Mo5SiB2 (I4/mcm): calculated and measured properties

C11. Measurements give 480 GPa (single crystal). Calculations give 501 GPa with r²SCAN.

Bulk modulus. In the lab it is 277 GPa (single crystal, isotropic average of single-crystal elastic constants). Calculations give 270 GPa with GGA-PBE and 285 GPa with r²SCAN.

Debye temperature. In the lab it is 515 K (polycrystal, calorimetric, relaxation calorimetry). Calculations give 600 K with r²SCAN.